Simulation summary

TiHfN₂ [R3̄m, #166], at p = 6 GPa
functional: TM
average volume per atom: 10.3 Å3/atom

orthorhombic silicon disulfide [Ibam, #72], (010) biaxial strain, ε = -1.5%
functional: rev-vdW-DF2
average volume per atom: 23.7 Å3/atom
observed: unstrained SiS2 (Ibam): volume 24.65 Å³/atom (diffraction)

C₇H₄Br₂S [P2₁/m, #11]
functional: SevenNet-0+D3(BJ) (machine-learned potential)
remark: doubtful: it relaxed to a cell whose proportions differ from the given one's by over 8%
average volume per atom: 14.3 Å3/atom

NiAs-type magnesium telluride, (0001) biaxial strain, ε = +3%
functional: HSE06
average volume per atom: 27.2 Å3/atom
observed: unstrained MgTe (P63mc): volume 33.00 Å³/atom (diffraction)

Hf₃AuCu₂Zn₃ [P6̄2m, #189]
functional: TM
average volume per atom: 16.1 Å3/atom

chromium selenide bromide (CrSeBr) [C2/m, #12]
functional: r2SCAN+rVV10
average volume per atom: 23.3 Å3/atom

La2Mn2CGe2 [C2/m]
functional: PET-OMat-S (machine-learned potential)
average volume per atom: 18.8 Å3/atom

Mg₂Cd₂TeSe₃ [P1, #1]
functional: PET-OMAD-S (machine-learned potential)
average volume per atom: 28.7 Å3/atom

Mg₅Zr₃ [I4/mmm, #139]
functional: HSE06
average volume per atom: 22.1 Å3/atom

Nb₃W₂Mo₃ [Immm, #71], (001) biaxial strain, ε = -1%
functional: PBEsol
average volume per atom: 16.0 Å3/atom

Au₃Ni₄In₂ [C2/m, #12]
functional: HSE06
average volume per atom: 14.8 Å3/atom

Fe5PdNi6 [Cmmm], -4.5% uniaxial strain along [100]
functional: MACE-MPA-0 (machine-learned potential)
average volume per atom: 11.7 Å3/atom

Cu₂Al₃ [I4/mmm, #139]
functional: PET-OMat-S (machine-learned potential)
average volume per atom: 14.1 Å3/atom

RuIr2Si2 [P-3m1]
functional: PET-OMat-S (machine-learned potential)
average volume per atom: 14.3 Å3/atom

C₁₂H₆Se₆ [C2/c, #15], at p = 2 GPa
functional: r2SCAN+D3(BJ)
average volume per atom: 13.3 Å3/atom
observed: C12H6Se6 (C2/c) at ambient pressure: volume 16.01 Å³/atom (295 K, diffraction)

PtCu3 [Pm-3m], +1.5% uniaxial strain along [110]
functional: rVV10
average volume per atom: 13.3 Å3/atom

Ge₇Si [P4̄m2, #115], +1% strain applied along the [100] axis
functional: PBEsol
average volume per atom: 22.7 Å3/atom

TaMo₃SSe₇ [Pm, #6]
functional: r2SCAN+D3(BJ)
average volume per atom: 20.5 Å3/atom

Co₃Al₂ [R3̄m, #166], +0.8% strain applied along the [0001] axis
functional: PBEsol
average volume per atom: 12.4 Å3/atom

Ta₈Ru₃Zn [P4/mmm, #123]
functional: BEEF-vdW
average volume per atom: 16.9 Å3/atom

YbPt [Pm3̄m, #221]
functional: TPSS
average volume per atom: 19.4 Å3/atom
observed: YbPt (Pnma): volume 20.63 Å³/atom (diffraction)

K2CdTiO4 [I-4]
functional: r2SCAN+D3(BJ)-ATM
average volume per atom: 17.0 Å3/atom

Hf₂Ge [I4/mcm, #140], +3% strain applied along the [110] axis
functional: PBEsol
average volume per atom: 19.1 Å3/atom

In₃PBi₂ [P4/mmm, #123]
functional: PBEsol
average volume per atom: 25.2 Å3/atom

WZr₂S₂Se₄ [P3m1, #156]
functional: GFN1-xTB (tight binding)
remark: doubtful: it relaxed to a cell whose proportions differ from the given one's by over 8%
average volume per atom: 21.9 Å3/atom

Na2MgSnS4 [I-42m]
functional: PBEsol
average volume per atom: 21.2 Å3/atom

HfFeGe [P63/mmc]
functional: MACE-MPA-0 (machine-learned potential)
average volume per atom: 15.6 Å3/atom

MgMnO₃ [Cmcm, #63]
functional: LDA+U
remark: not the ground state
average volume per atom: 13.2 Å3/atom

MoZrW2C4 [P2/m]
functional: PET-OMAD-S (machine-learned potential)
average volume per atom: 10.7 Å3/atom

indium(III) antimonide-I
functional: PET-OMat-S (machine-learned potential)
average volume per atom: 36.5 Å3/atom
observed: volume 33.85 Å³/atom (diffraction)

CaLaY₂Te₄ [Cmmm, #65]
functional: r²SCAN
average volume per atom: 31.1 Å3/atom

SnNiIn₂ [P3m1, #156]
functional: PBEsol
average volume per atom: 21.5 Å3/atom